| Crystal | Space group | Case | Functional | Remark | Result | measured |
|---|---|---|---|---|---|---|
| ordered Hf0.5Zr0.5SiO4 | C2/m | - | LDA | - | calculated bandgap 2.48 eV | - |
| ordered Sn1.5GeSi0.5N4 | Pm | -0.75% uniaxial strain parallel to [100] | PBE | doubtful | harmonic mean of the directional hole effective masses 1.673 m_0 | - |
| Pb2HfSnO6 | P4mm | - | HSE06@PBE | - | calculated minimum direct band gap 3.728 eV | - |
| TiVO4 | Pmn21 | - | r²SCAN | doubtful: it includes the strain energy of another functional's geometry | relative total energy (I-4m2 phase taken as zero) -24.23 meV/atom | - |
| ordered Mg0.5Zn0.5Se | R-3m | 1 GPa | PBE | - | mean atomic volume 19.9 A^3/atom | - |
| rock-salt TiN | Fm-3m | - | r2SCAN+rVV10 | - | mean atomic volume 9.5 A^3/atom | volume = 9.51 Å³/atom (diffraction) |
| ordered CsAl0.5Ga0.5S2 | C2 | +1.2% biaxial strain parallel to (001) | MS2 | - | mean atomic volume 32.1 A^3/atom | - |
| WVS3Se | P3m1 | +2% uniaxial strain parallel to [11-20] | HSE03 | - | largest single-site spin moment (m_max) 1.011 Bohr magnetons | - |
| Sc2RuFeO6 | R3 | - | PBEsol | - | ΔE_f -2.31 eV atom⁻¹ | - |
| LiBr | Fm-3m | on the lattice of LiCl | PBE | - | harmonic mean of the directional hole effective masses 0.825 m_0 | - |
| Au2Cu2InAl | P-6m2 | - | LDA | - | Fermi-level density of states 0.202 states/eV per atom | - |
| VAlO3 | R-3 | -4.5% biaxial strain parallel to (0001) | PBEsol | - | relative change in the (0001) interplanar spacing 3.551 % | - |